Computed values

| crystal | space group | method | remark | heat of formation [eV per atom] | lab value |
|---|---|---|---|---|---|
| ordered Ga0.75Al0.25P0.75Sb0.25 | R3m, #160 | PET-OMAD-S (machine-learned potential) | - | -0.31 | - |
| InGaSe2 | Cm | rev-vdW-DF2 | - | -0.48 | - |
| In2Ir3Zr2 | R-3m, #166 | DFT-PBEsol | - | -0.61 | - |
| Ca2CuPtN | P4/mmm | DFT-HSE06 | - | -0.62 | - |
| manganese ditelluride | P63/mmc, #194 | SCAN | not the ground state; doubtful: it includes the strain energy of another functional's geometry | -0.28 | MnTe2 (Pa-3): formation enthalpy = -124.7 kJ/mol (powder, 298 K, EMF with liquid electrolyte) |
| HgNa2SiS4 | I-42m, #121 | PET-OMat-S (machine-learned potential) | - | -0.77 | - |
| Ga4NSb2As | I-42m | DFT-PBEsol | - | -0.07 | - |
| Fe4LaCa3C4 | I4mm, #107 | DFT-PBEsol | - | -0.21 | - |
| ordered SrAg2GaSn0.5Si0.5 | C2, #5 | DFT-PBEsol | doubtful: it relaxed to a cell whose proportions differ from the given one's by over 8% | -0.31 | - |
| SnInTi4C2 | P-6m2, #187 | SCAN | - | -0.85 | - |
| KCsS | P42/mmc, #131 | r2SCAN+rVV10 | doubtful: it includes the strain energy of another functional's geometry | -1.24 | - |
| Ba2AuTlO4 | P4/mmm | DFT-r2SCAN | - | -1.75 | - |
| CaCoRuGe2 | I-4m2 | DFT-HSE06 | doubtful: it includes the strain energy of another functional's geometry | -0.41 | - |
| LaMgNS | R3m, #160 | DFT-PBEsol | - | -1.45 | - |
| AgCuTi4 | Cmmm, #65 | DFT-HSE06 | - | -0.06 | - |
| GeO2 | Cc | MACE-MPA-0+D3(BJ) (machine-learned potential) | - | -1.80 | GeO2 (phase not stated): formation enthalpy = -539.2 kJ/mol |
| AuGaS2 | I-42d | rSCAN | - | -0.47 | - |
| lutetium orthoniobate | Cmcm, #63 | vdW-DF-C09 | doubtful: it includes the strain energy of another functional's geometry | -3.21 | - |
| HfSc2N2 | R-3m, #166 | RPA@r2SCAN | - | -1.56 | - |
| KLaSe2 | P63/mmc | SevenNet-0 (machine-learned potential) | - | -1.84 | - |
| InPd3C | Pm-3m, #221 | DFT-PBEsol | - | -0.03 | - |
| SnAgLa | F-43m, #216 | DFT-r2SCAN | - | -0.67 | - |
| Nb2TiC2 | R-3m, #166 | BEEF-vdW | - | -0.70 | - |
| OsBa2H6 | Fm-3m, #225 | DFT-PBEsol | - | -0.59 | - |
| Ta3CN2 | Amm2, #38 | MACE-MPA-0 (machine-learned potential) | - | -0.75 | - |
| ZnTa2C | R-3m, #166 | DFT-HSE06 | - | -0.47 | - |
| Rh2CuInB | P4/mmm | DFT-PBEsol | - | -0.28 | - |
| CaPdAu6 | I4/mmm | SCAN | doubtful: it includes the strain energy of another functional's geometry | -0.34 | - |
| CsNa2BN2 | I4/mmm | rev-vdW-DF2 | - | -0.62 | - |
| AgNaLa2Ba2S6 | Amm2, #38 | AM05 | doubtful: it includes the strain energy of another functional's geometry | -1.69 | - |
| ordered HgS0.75Se0.25 | Cm, #8 | DFT-HSE06 | - | -0.26 | - |
| ZrNbSi | Ima2 | rSCAN | - | -0.72 | - |